First-principles data

With GGA-PBEsol, we obtain for orthorhombic Nb2MoVO8 (space group Cmm2) (remark: not the ground state) a cell volume per atom of 11 Å^3/atom.
With PBE+D3(BJ), we obtain for MgZnO2 (space group Pmma) (+2% biaxial strain in the (100) plane, other dimensions held) a static dielectric constant of 12.
With GGA-PBE, we obtain for tetragonal PbZrO2Se (space group P4/mmm) (pressure: 7.5 GPa) a computed minimum direct energy gap of 0.905 eV.
Calculations on rhombohedral Co3Sn2S2 (space group R-3m) (collinear AFM, moments changing sign from one (0001) plane to the next) with GGA-PBE yield a N(E) within ~0.4 eV of EF of 0.531 states/eV per atom and a highest spin magnetic moment among all atomic sites of 0.253 μ_B. In the lab, Co3Sn2S2 (rhombohedral shandite, R-3m) shows an ordered moment of 0.3 μB (for Co, earlier transport measurements as cited).